We ran r2SCAN meta-GGA on Bi2Sr3Se6 (Cmcm) and found that its mass density is 5.78 g/cm3, its decomposition energy (negative if stable) is 46 meV/atom and its atomization energy per atom is 3.73 eV/atom.

When the (0001) surface of FeCo3Ni3 (R3m) (slab: large) is calculated with r2SCAN meta-GGA, the energy of hydrogen adsorption with the regularized-restored SCAN (r²SCAN) functional is -0.57 eV, the *CO adsorption energy ΔE from r2SCAN is -1.871 eV and the r2SCAN adsorption energy of H relative to that of CO is 1.31 eV.

We ran r2SCANh on Ti7HfCa32N32 (P1) and found that its heat of formation is -1.35 eV/atom.

We ran r2SCAN+U on LuCrO3 (Pnma) and found that its η_OER is 0.58 V, its free energy change from *OH to *O is 1.66 eV, its Gibbs free energy of OH adsorption is 0.05 eV and its absolute deviation of the OH* → O* reaction free energy from 1.6 eV is 0.06 eV.

When Ni12Fe3Nb (Im-3m) is calculated with r2SCAN meta-GGA, the net magnetization is 0.97 μB per atom.

When ScSF (Cmcm) is calculated with r2SCAN meta-GGA, the calculated VBM–CBM gap is 2.35 eV.

We ran r2SCAN meta-GGA on ZnZr2 (I4/mmm) and found that its heat of formation is -0.20 eV/atom.

When VTe2I2 (C2/m) is calculated with r2SCAN+D4, the interlayer sliding barrier is 1.06 meV/Å^2.

We ran r2SCAN+rVV10 on Al2Y4O (I4/mmm) and found that its cell volume per atom is 23.9 A^3/atom.

We ran r2SCAN meta-GGA on Sc8CoGd7O16 (R-3m) and found that its compression modulus is 114 GPa.

When Au4Pd7Ce (P-1) is calculated with r2SCAN meta-GGA, the heat of formation is -0.37 eV/atom.

When Zn3TeS2 (Cc) is calculated with HSE06 with spin-orbit coupling where it matters, averaged at 300 K, over all directions, the direction-averaged hole mass from HSE06 is 0.62 m_0.

When MoTa2S6 (Cm) is calculated with optB86b-vdW, the mass density is 6.41 g/cm3, the decomposition energy (negative if stable) is 11 meV/atom and the D(EF) is 0.58 per eV per atom.

When GaIn2TlSe4 (I222) is calculated with the study of doping limits (r2SCAN, against HSE06's band edges), the n-type doping limit below the conduction band minimum is 0.00 eV.

When the TlTi2C MAX phase(10-10) surface is calculated with r2SCAN meta-GGA, the work function φ is 3.99 eV.

When AlInSe3 (P6_1) is calculated with r2SCAN+rVV10, the mass density is 4.74 g/cm3, the decomposition energy (negative if stable) is -13 meV/atom and the atomization energy per atom is 3.75 eV/atom.

When the K3GeTe3(210) surface (C2/c) is calculated with r2SCAN+rVV10, the specific surface energy is 0.37 J/m².

When ZrFe3Ge2 (P6/mmm) is calculated with r2SCAN meta-GGA, the calculated VBM–CBM gap is 0.00 eV.

When Ti24BeZn11O60 (Imm2) is calculated with r2SCAN meta-GGA, the heat of formation is -2.81 eV/atom.

When the NiAs-type SnAu(10-10) surface is calculated with r2SCAN meta-GGA, the r²SCAN adsorption energy E_ads of molecularly adsorbed H2O is -0.25 eV.

When Bi3TiLa (Pbcm) is calculated with r2SCAN+rVV10, the cell volume per atom is 28.7 A^3/atom.

When CuZn (Pm-3m) is measured, the volume is 12.77 Å³/atom (diffraction). We ran r2SCAN meta-GGA on beta-brass (CuZn) (Pm-3m) and found that its cell volume per atom is 12.4 A^3/atom.

We ran r2SCAN+rVV10 on TeBrCl (P2_1/c) and found that its calculated VBM–CBM gap is 0.49 eV.

We ran r2SCAN meta-GGA on an oxygen interstitial in Ni8GeSi7 (P-1) and found that its binding energy Eb of one inserted O atom is 0.25 eV, its ΔV on adding one O atom is 12.7 Å³ and its difference in total cell magnetic moment (with minus without one interstitial O atom) is 0.00 μ_B.

We ran r2SCAN+rVV10 on the Zn2La4O(001) surface (I4/mmm) and found that its work function φ is 2.22 eV.

We ran r2SCAN meta-GGA on Pt4Tb3Si4 (Immm) and found that its G-modulus is 84 GPa and its Young's modulus (Y) is 213 GPa.

We ran r2SCAN meta-GGA on Ni7Ti (P-6m2) and found that its heat of formation is -0.15 eV/atom.

We ran r2SCAN meta-GGA on Ni5Fe4 (P4/mmm) and found that its maximum local magnetic moment is 3.04 μ_B, its magnetisation μ0M is 1.77 T, its magnitude of the spin polarisation P at the Fermi energy is 45 % and its energy change from FM to the most stable non-FM ordering is 105 meV per magnetic atom.

We ran RPBE on the (100) surface of BaRu2Sb2 (I4/mmm) and found that its hydrogen adsorption energy calculated with the RPBE functional is -0.75 eV.

When Ba2GeTe2S2 (P21/m) is calculated with r2SCAN+rVV10, the elongation of the Wulff shape is 1.05, the flatness of the Wulff polyhedron is 1.208, the dominant facet family's share of the equilibrium crystal shape (ECS) area is 37 %, the weighted surface energy of the Wulff shape is 0.40 J/m², the formation energy of a 5 nm nanoparticle is -1.419 eV/atom and the sphericity (Wulff construction) is 0.88.

We ran HSEsol on InZn2AgTe4 (I-42m) and found that its calculated minimum direct energy gap is 1.49 eV, its mass density is 5.92 g/cm3 and its decomposition energy (negative if stable) is 8 meV/atom.

We ran r2SCANh on Zn8Mg15PbSe16S8 (P1) and found that its cell volume per atom is 24.2 A^3/atom.